Calculated properties

Q: What does DFT-HSE06 give for MgCdZn4O6 (Cm)?
A: The average volume per atom is 12.7 Å^3/atom.

Task: estimate the r2SCAN-L result for hexagonal Ti2S (P63/mmc).
Answer: average volume per atom 16.1 Å^3/atom
When Ti2S (Pnnm) is measured, the volume is 14.72 Å³/atom (diffraction).

Task: estimate the r2SCAN+rVV10 result for orthorhombic SnIr3O8 (Immm).
Answer: average volume per atom 10.9 Å^3/atom

Q: What does DFT-PBEsol give for triclinic Si6CSn4Ge (P1) (ε_biax = -1.5% in the (010) plane)?
A: The average volume per atom is 21.8 Å^3/atom.

Task: estimate the DFT-PBEsol result for trigonal LaLiCdAs2 (P3m1).
Answer: average volume per atom 23.2 Å^3/atom

Task: estimate the MACE-MPA-0 (machine-learned potential) result for C15 TaCo2 (Fd-3m).
Answer: average volume per atom 12.7 Å^3/atom
Measurements on TaCo2 (Fd-3m) find a volume of 12.59 Å³/atom (diffraction).

Q: What does PET-OMat-S (machine-learned potential) give for orthorhombic Al6Pd5Ni (Immm)?
A: The average volume per atom is 14.2 Å^3/atom.

Task: estimate the PET-MAD-S 1.6 (machine-learned potential) result for La8Hg2Ag (C2/m) (remark: doubtful: it relaxed to a cell whose proportions differ from the given one's by over 8%).
Answer: average volume per atom 31.9 Å^3/atom

Q: What does DFT-PBEsol give for BaPb2 (P6/mmm)?
A: The average volume per atom is 37.6 Å^3/atom.

Q: What does MACE-MPA-0 (machine-learned potential) give for orthorhombic Zr4N (Cmce)?
A: The average volume per atom is 19.4 Å^3/atom.

Task: estimate the HSE12s+SOC result for tetragonal YTaN2O (P4mm) (at 10 GPa).
Answer: average volume per atom 12.5 Å^3/atom

Task: estimate the DFT-r2SCAN result for tetragonal MgAg2SnSe4 (I-42m).
Answer: average volume per atom 27.4 Å^3/atom